Calculated properties

We ran DFT-LDA on ordered Mg0.4Zn0.6O in R3m, rhombohedral and found that its atomic volume is 12 A^3/atom.
When Al2NP in R3m, rhombohedral is calculated with PBE+D3, the atomic volume is 15 A^3/atom.
When Au2O3 (digold trioxide) in Fdd2, orthorhombic is calculated with CHGNet 0.3.0 (machine-learned potential), the atomic volume is 14 A^3/atom. In experiments on it, the volume is 12.95 Å³/atom (diffraction).
When BiSbTe3 in Cm, monoclinic (under 1 GPa) is calculated with PBE+D3(BJ), the atomic volume is 31 A^3/atom.
When BaTiO2S in Pm, monoclinic (-0.8% [010] uniaxial strain) is calculated with DFT (PBE), the atomic volume is 19 A^3/atom.
We ran CHGNet 0.3.0+D3(BJ) (machine-learned potential) on Sc2InN3 in P-3m1, trigonal (+1% [0001] uniaxial strain) and found that its atomic volume is 12 A^3/atom.
When Ni4MnCu3 in I4/mmm, tetragonal (biaxial ε∥ = +1.5%, (001) plane) is calculated with MACE-MPA-0 (machine-learned potential), the atomic volume is 12 A^3/atom.
We ran PBE+D3(BJ) on PbGeBi2 in R3m, rhombohedral (remark: doubtful: it relaxed to a cell whose proportions differ from the given one's by over 8%) and found that its atomic volume is 30 A^3/atom.
We ran PET-OMat-S (machine-learned potential) on La2FeAlO6 in R-3 and found that its atomic volume is 12 A^3/atom.
When 3R-tungsten disulphide (-1.6% [11-20] uniaxial strain) is calculated with MACE-MPA-0+D3(BJ) (machine-learned potential), the atomic volume is 18 A^3/atom. In the lab, unstrained WS2 (R3m) shows a volume of 17.74 Å³/atom (diffraction).
When LaYNb2O8 in P2, monoclinic is calculated with PET-OMat-S (machine-learned potential), the atomic volume is 13 A^3/atom.
We ran CHGNet 0.3.0+D3(BJ) (machine-learned potential) on WSSe in P-3m1 and found that its atomic volume is 19 A^3/atom.
When In3AlGa2N6 in P31m, trigonal (+3% [0001] uniaxial strain) is calculated with MACE-MPA-0 (machine-learned potential), the atomic volume is 14 A^3/atom.
When SiGeN2O in Cc, monoclinic (+2% [100] uniaxial strain) is calculated with DFT (PBE), the atomic volume is 13 A^3/atom.
We ran DFT (PBEsol) on PbZnSiSe4 in I-4, tetragonal and found that its atomic volume is 28 A^3/atom.
We ran PET-OMAD-S (machine-learned potential) on hexagonal Pd2Ge in P-62m, hexagonal (biaxial ε∥ = +1.5%, (0001) plane) and found that its atomic volume is 15 A^3/atom.
We ran rev-vdW-DF2 on WMo3Te8 in Imm2 (+0.5% uniaxial strain along [001]) and found that its atomic volume is 25 A^3/atom.
We ran MACE-MPA-0 (machine-learned potential) on Se (selenium) in C2/m, monoclinic (remark: doubtful: it relaxed to a cell whose proportions differ from the given one's by over 8%) and found that its atomic volume is 23 A^3/atom. As measured, Se (P21/c) has a volume of 30.28 Å³/atom (diffraction).
We ran PET-OMAD-S+D3(BJ) (machine-learned potential) on CaCdF4 in P4/mmm, tetragonal (biaxial ε∥ = +1.6%, (100) plane) and found that its atomic volume is 13 A^3/atom.
When TiSiC2 in P63mc, hexagonal is calculated with PET-OMAD-S (machine-learned potential), the atomic volume is 12 A^3/atom.
We ran PBE+U on Mg2NiSi2O7 in P-421m, tetragonal and found that its atomic volume is 12 A^3/atom.
When In2NSb in R3m, rhombohedral (+1.5% [11-20] uniaxial strain) is calculated with PET-OMat-S (machine-learned potential), the atomic volume is 25 A^3/atom.
We ran DFT (PBE) on beta-quartz germanium oxide and found that its atomic volume is 17 A^3/atom. When GeO2 (P42/mnm) is measured, the volume is 9.23 Å³/atom (diffraction).
When Ta2TiC3 in C2/m, monoclinic is calculated with DFT (PBE), the atomic volume is 11 A^3/atom.
When ordered AlSe0.5S0.5 in R3m, rhombohedral is calculated with PBE+D3(BJ), the atomic volume is 23 A^3/atom.
We ran rev-vdW-DF2 on Pb2Bi2Te5 in R3m and found that its atomic volume is 35 A^3/atom.
When ordered W0.625Mo0.375 in P2, monoclinic is calculated with SevenNet-0 (machine-learned potential), the atomic volume is 16 A^3/atom.
We ran GFN1-xTB (tight binding) on CSi9 in I-4, tetragonal and found that its atomic volume is 19 A^3/atom.
We ran CHGNet 0.3.0 (machine-learned potential) on Re2WMoO12 in P4mm, tetragonal and found that its atomic volume is 14 A^3/atom.
We ran PBE+D3 on Hg4S2SeTe in P3m1, trigonal (40% unlike-species pairs, P3m1 ordering) and found that its atomic volume is 30 A^3/atom.
We ran MACE-MPA-0 (machine-learned potential) on BaAl2SnO6 in R32 and found that its atomic volume is 12 A^3/atom.
We ran DFT (PBEsol) on AgAl in Pm and found that its atomic volume is 16 A^3/atom. Experiment gives AgAl (R-3m) a volume of 17.18 Å³/atom (diffraction).